First-principles data

[DFT-LDA] HgSc2Hf2N3 in P6_3/mmc, no. 194: E_f = -1.76 eV per atom
[hybrid DFT (HSE06)] KMgAs in P4/nmm, no. 129: theoretical direct gap E_g^dir = 2.06 eV
[DFT (PBEsol)] Ba2Bi (101) surface in I4/mmm, no. 139: E_vac − E_F = 2.16 eV
[DFT (r2SCAN)] Mg2TiGeO6 in R3, (10-14) surface: specific surface energy = 1.24 J m-2
[DFT (r2SCAN)] Ba5Sc2Nb14O23F2 in I4/mmm, no. 139: Wulff shape elongation = 1, ECS flatness = 2.15, relative area of the most exposed facet family in the Wulff construction = 51 %, average surface energy of the equilibrium crystal shape = 0.96 J m-2, formation energy of a 5 nm nanoparticle = -2.658 eV per atom, sphericity Ψ of the equilibrium particle shape = 0.76
[DFT (r2SCAN)] Pb2MnO4 (110) surface in P4_2/mbc, no. 135, on: anion: H adsorption energy at an anion site = -0.97 eV
[DFT (r2SCAN)] CoGaB in Cmcm, no. 63: crystal density = 7.36 g/cm^3, energy relative to competing phases = 204 meV per atom, N(E_F) = 0.42 per eV per atom
[r2SCAN+rVV10] NaTbMgZr2B5 in P-3m1 (remark: 4f moments left out): magnetization M = 0.00 μB per atom
[DFT (r2SCAN)] ScSbO3 in Pnma, no. 62: crystal density = 5.55 g/cm^3, energy relative to competing phases = 154 meV per atom, E_coh = 5.50 eV per atom
[DFT (PBEsol)] La3NTe in Cmcm, no. 63: incompressibility = 68 GPa
[DFT (r2SCAN)] NiGaSn in R-3m, no. 166: shear modulus μ = 41 GPa, E-modulus = 110 GPa
[r2SCAN+D4] 1T-SnS2: shear modulus μ = 22 GPa, E-modulus = 53 GPa
[DFT (r2SCAN)] ordered Cs0.5Na0.5Sr3Nb8O16 in Pm, no. 6: volume per atom = 13.9 Å³/atom
[DFT (r2SCAN)] Nd7ThRu8O24 in Pmm2, no. 25: incompressibility = 214 GPa
[DFT (r2SCAN)] Ta4Rh7Pt9 in P4/mmm, no. 123: shear modulus μ = 119 GPa, E-modulus = 312 GPa
[r2SCAN+rVV10] LiCuSiS3 in Cc, no. 9: crystal density = 2.97 g/cm^3, energy relative to competing phases = 9 meV per atom, E_coh = 4.17 eV per atom
[r2SCAN+rVV10] BiSb in R-3c, no. 167: magnetization M = 0.00 μB per atom
[DFT (r2SCAN)] Sc4Hf2C5 in P2/m, no. 10 (remark: the magnetic order is undecided): magnetization M = 0.08 μB per atom
[DFT (r2SCAN)] ReCo3Ge5Te3 in Pc, no. 7: E_f = 0.03 eV per atom
[r2SCAN+rVV10] CdS in C2/m: volume per atom = 27.3 Å³/atom; vs experimental value: CdS (F-43m): volume 24.81 Å³/atom (diffraction)
[r2SCAN+U] NiGe2F6 in Pa-3, no. 205: theoretical E_gap = 4.28 eV
[DFT (r2SCAN)] SrLa2Y2Al2SiO12 (100) surface in I4_1/acd, no. 142 (remark: may be polar): specific surface energy = 1.51 J m-2
[hybrid DFT (HSE06)] RbNaIn2F6 in Pc: theoretical E_gap = 4.62 eV
[DFT (PBEsol)] Li2ZnTi3O8 in P2_13, no. 198: theoretical direct gap E_g^dir = 3.24 eV